Calculated properties

At the PET-OMAD-S (machine-learned potential) level, Cd3HgSTe3 in Pm, monoclinic (remark: without LO-TO splitting) shows a highest optical phonon frequency at Γ of 258 cm⁻¹.

When unstrained GaAs (F-43m) is measured, the highest zone-centre phonon is 269.1 cm⁻¹ (polycrystal, 295 K, micro-Raman). According to Tersoff (force field), ZB gallium monoarsenide ((110)-plane biaxial strain: -2%) (remark: without LO-TO splitting) has a highest optical phonon frequency at Γ of 361 cm⁻¹.

According to SevenNet-l3i5 (machine-learned potential), BiBr4Cu in Cmmm, orthorhombic (remark: doubtful: it relaxed to a cell whose proportions differ from the given one's by over 8%; without LO-TO splitting) has a highest optical phonon frequency at Γ of 172 cm⁻¹.

At the PET-OMat-S (machine-learned potential) level, cubic rhenium(VI) oxide in Pm-3m, cubic (remark: without LO-TO splitting) shows a highest optical phonon frequency at Γ of 682 cm⁻¹.

At the PBEsol level, BaSe3 in P-421m (+1.5% biaxial strain in the (001) plane) (remark: without LO-TO splitting) shows a highest optical phonon frequency at Γ of 239 cm⁻¹.

According to PET-MAD-S 1.6 (machine-learned potential), Cu6GaSn in Pmm2, orthorhombic (remark: without LO-TO splitting) has a highest optical phonon frequency at Γ of 227 cm⁻¹.

At the EAM (force field) level, CoFeNiPd in P4mm, tetragonal (remark: without LO-TO splitting) shows a highest optical phonon frequency at Γ of 276 cm⁻¹.

According to PET-MAD-S 1.6 (machine-learned potential), NNa6P in P-6m2, hexagonal (remark: without LO-TO splitting) has a highest optical phonon frequency at Γ of 303 cm⁻¹.

According to PET-OMAD-S (machine-learned potential), Ag2AuPd2 in Aea2, orthorhombic (remark: without LO-TO splitting) has a highest optical phonon frequency at Γ of 246 cm⁻¹.

At the PBE level, Ba2BiO6Ta in Pmm2, orthorhombic ((100)-plane biaxial strain: +3%) (remark: without LO-TO splitting) shows a highest optical phonon frequency at Γ of 742 cm⁻¹.

According to PBEsol, N2TiW in Pmm2, orthorhombic (remark: doubtful: differences from other cells or methods may come from unequal k-meshes, smearings or other settings; without LO-TO splitting) has a highest optical phonon frequency at Γ of 635 cm⁻¹.

According to EAM (force field), FeNi7 in Cmmm, orthorhombic (remark: without LO-TO splitting) has a highest optical phonon frequency at Γ of 318 cm⁻¹.

At the PET-OMAD-S (machine-learned potential) level, a 2D form of ordered Sn0.5Ge0.5Se (in-plane εxx = εyy = +4%) (remark: without LO-TO splitting) shows a highest optical phonon frequency at Γ of 225 cm⁻¹.

When MgTe (phase not stated) is measured, the zone-centre TO phonon is 235 cm⁻¹ (300 K, Raman spectroscopy). According to LDA, MgTe (magnesium telluride) in F-43m, cubic (remark: without LO-TO splitting) has a highest optical phonon frequency at Γ of 245 cm⁻¹.

At the MACE-MPA-0 (machine-learned potential) level, ordered ZnSe0.5Te0.5 in P2, monoclinic (remark: without LO-TO splitting) shows a highest optical phonon frequency at Γ of 201 cm⁻¹.

Experiment gives unstrained KNbO3 (orthorhombic perovskite, Amm2) a highest zone-centre phonon of 600 cm⁻¹ (ceramic, 300 K, Raman). According to PBE, KNbO3 (potassium metaniobate) in Amm2, orthorhombic (applied [001]–[010] shear of +1.5%) (remark: without LO-TO splitting) has a highest optical phonon frequency at Γ of 610 cm⁻¹.

In the lab, unstrained Zr0.5Ti0.5O2 (zirconium titanate, Zr/Ti disordered, Pbcn) shows a highest zone-centre phonon of 790 cm⁻¹ (powder, Raman spectroscopy). At the CHGNet 0.3.0 (machine-learned potential) level, ordered Zr0.5Ti0.5O2 in I-4m2, tetragonal (-3% uniaxial strain parallel to [001]) (remark: without LO-TO splitting) shows a highest optical phonon frequency at Γ of 591 cm⁻¹.

According to LDA, NbMo in Cmmm (-2% biaxial strain in the (001) plane) (remark: without LO-TO splitting) has a highest optical phonon frequency at Γ of 260 cm⁻¹.

According to PET-OMat-S (machine-learned potential), ordered Sn0.5Si4.5C in Cm, monoclinic (remark: without LO-TO splitting) has a highest optical phonon frequency at Γ of 711 cm⁻¹.

According to EAM (force field), CoAl3 in P4/mmm (remark: without LO-TO splitting) has a highest optical phonon frequency at Γ of 301 cm⁻¹.

At the MACE-MPA-0 (machine-learned potential) level, CMoN2Nb2 in P-6m2, hexagonal (remark: without LO-TO splitting) shows a highest optical phonon frequency at Γ of 602 cm⁻¹.

Measurements on unstrained PbTiO3 (tetragonal, P4mm) find a highest zone-centre phonon of 794 cm⁻¹ (single crystal, A1(LO3) mode, Raman). According to PBEsol, tetragonal lead(II) titanate in P4mm, tetragonal ((001)-plane biaxial strain: +2%) (remark: doubtful; without LO-TO splitting) has a highest optical phonon frequency at Γ of 609 cm⁻¹.

According to SevenNet-l3i5+D3(BJ) (machine-learned potential), LaYO3 (lanthanum yttriate) in P3m1, trigonal ((10-10)-plane biaxial strain: -1.5%) (remark: without LO-TO splitting) has a highest optical phonon frequency at Γ of 489 cm⁻¹.

At the PET-MAD-S 1.6 (machine-learned potential) level, ordered Si0.625Ge0.375 in P-43m, cubic (at a pressure of 0.5 GPa) (remark: without LO-TO splitting) shows a highest optical phonon frequency at Γ of 470 cm⁻¹.

At the PBE+D3(BJ) level, tetragonal BiOBr in P4/nmm (remark: without LO-TO splitting) shows a highest optical phonon frequency at Γ of 452 cm⁻¹.

At the PET-OMat-S (machine-learned potential) level, As2Au2In2PSb in Pmm2, orthorhombic (remark: without LO-TO splitting) shows a highest optical phonon frequency at Γ of 327 cm⁻¹.

Experiment gives GaP (F-43m) a highest zone-centre phonon of 367.3 cm⁻¹ (zinc blende, 300 K, Raman scattering). According to SCAN, 3C-gallium monophosphide (remark: without LO-TO splitting) has a highest optical phonon frequency at Γ of 360 cm⁻¹.

According to MACE-MPA-0 (machine-learned potential), KO2Sc in R-3m, rhombohedral (remark: without LO-TO splitting) has a highest optical phonon frequency at Γ of 500 cm⁻¹.

At the PET-OMat-S (machine-learned potential) level, FeNi in Pm-3m, cubic (at a pressure of 5 GPa) (remark: without LO-TO splitting) shows a highest optical phonon frequency at Γ of 251 cm⁻¹.

At the MACE-MPA-0 (machine-learned potential) level, Co8NbTaTi2 in R3m, rhombohedral (remark: without LO-TO splitting) shows a highest optical phonon frequency at Γ of 356 cm⁻¹.

At the PET-OMAD-S (machine-learned potential) level, GeHfSiZr in Pmm2, orthorhombic (remark: without LO-TO splitting) shows a highest optical phonon frequency at Γ of 340 cm⁻¹.

When AlSb (F-43m) is measured, the highest zone-centre phonon is 319 cm⁻¹ (infrared reststrahlen reflectivity). At the SCAN level, B3 aluminium antimonide (remark: without LO-TO splitting) shows a highest optical phonon frequency at Γ of 320 cm⁻¹.